DFT results

HgY (space group Pm-3m, No. 221) | PBEsol (remark: without LO-TO splitting) | highest optical phonon frequency at Γ 100 cm⁻¹
rock-salt germanium(II) selenide | PBEsol | polycrystalline shear modulus in the Voigt-Reuss-Hill approximation 50.33 GPa | Hill Young's modulus E$_{H}$ 121.0 GPa | second-order elastic constant C$_{11}$ 190.8 GPa | second-order elastic constant C$_{12}$ 5.98 GPa | second-order elastic constant C$_{44}$ 32.70 GPa | isotropic Poisson ratio (VRH) 0.202
chromium(III) nitride (space group I4/mmm, No. 139), strained +0.75% in shear between [110] and [001] | r²SCAN (remark: doubtful) | DOS within ~0.4 eV of E$_{F}$ 0.102 states/eV per atom
ordered Mg$_{0.5}$Cd$_{0.5}$S (space group P3m1, No. 156), uniaxially strained by +4.5% along [11-20], zero transverse strain | PET-OMat-S (machine-learned potential) | ΔE vs. the undeformed cell 11.95 meV/atom | uniaxial stress σ (positive in tension) 3.356 GPa
TiHfN2 (space group P-6m2) | PET-OMat-S (machine-learned potential) | volume 12.6 Å^3/atom
ScAl3N4 (space group Cm), Cm order with 42% unlike pairs | PBE | lattice parameter a 11.66 Å | cell length b 3.227 Å | lattice parameter c 5.631 Å | D$_{calc}$ 3.258 g/cm^3 | average nearest-neighbor distance 1.925 Å
MoNbIr$_{2}$O$_{8}$ (space group Pm, No. 6) | r²SCAN | spin polarization near E$_{F}$ 46.20 %
WSeTe (space group P-6m2), +3% biaxial strain in the (0001) plane | LDA (remark: doubtful: the gap is so narrow that the bands may be inverted) | electron band mass 0.44 m0
NiCu2 (space group Fm-3m) | r²SCAN | lowest zone-center optical phonon frequency (negative if imaginary) 184.6 cm⁻¹
RuSi2 (space group Fm-3m), on the lattice of CoSi2 | AM05 | theoretical bandgap energy 0.00 eV
LiNi2Sn (space group Fm-3m), +2% biaxial strain in the (110) plane | PBE | volume 13.9 Å^3/atom; vs experimental value: unstrained LiNi2Sn (Fm-3m): volume 13.25 Å³/atom (diffraction)
Co2Pt2GeSi3 (space group Pm) | r²SCAN | DOS within ~0.2 eV of E$_{F}$ 0.155 states/eV per atom
Br4GaLi (space group Cmmm), on the lattice of LiAlBr4 | GW (G0W0@PBE) | theoretical smallest valence-to-conduction band gap at the same k-point 2.927 eV
TiNiCoAl (space group P4mm) | PBE | E$_{form}$ -0.52 eV atom⁻¹
Sn$_{2}$CSe$_{6}$ (space group C222, No. 21) | PBE (remark: doubtful: it includes the strain energy of another functional's geometry) | E$_{form}$ 0.28 eV atom⁻¹
TiCa$_{3}$CAs$_{2}$ (space group P-6m2, No. 187) | PBE | DOS within ~0.2 eV of E$_{F}$ 1.051 states/eV per atom
SiO2 (space group Fddd), -0.5% biaxial strain in the (001) plane | HSE06@PBE | theoretical bandgap energy 7.55 eV; vs experimental value: unstrained SiO2 (quartz, P3121): band gap 9.0 eV (approximate)
MnCdSeTe (space group R3m, No. 160), ferromagnetic (10-10) planes stacked antiferromagnetically | PBE | maximum local spin moment 4.695 μ_B
BeHg$_{2}$SeTe$_{2}$ (space group I-4m2, No. 119) | PBEsol | volume 28.3 Å^3/atom
ordered Hf$_{0.75}$Ti$_{0.25}$S$_{0.25}$Se$_{1.75}$, sheet | PBEsol | conduction band minimum below the vacuum level 5.29 eV
ordered Si$_{0.5}$Ge$_{0.5}$ (space group P-3m1, No. 164) | BLYP (remark: without LO-TO splitting) | highest optical phonon frequency at Γ 448 cm⁻¹; vs experimental value: Si0.5Ge0.5 (diamond-type random alloy, Fd-3m): highest zone-centre phonon 490 cm⁻¹ (film, 300 K, Raman scattering)
Ca2ZrVS6 (space group P-3m1) | PBE | E$_{form}$ -1.35 eV atom⁻¹
In2TeS (space group Fdd2) | LDA (remark: doubtful: it includes the strain energy of another functional's geometry) | E$_{form}$ -0.37 eV atom⁻¹
ordered Ca$_{0.5}$Sr$_{0.5}$ZrO$_{3}$ (space group Amm2, No. 38) | MACE-MPA-0+D3(BJ) (machine-learned potential) | volume 14.6 Å^3/atom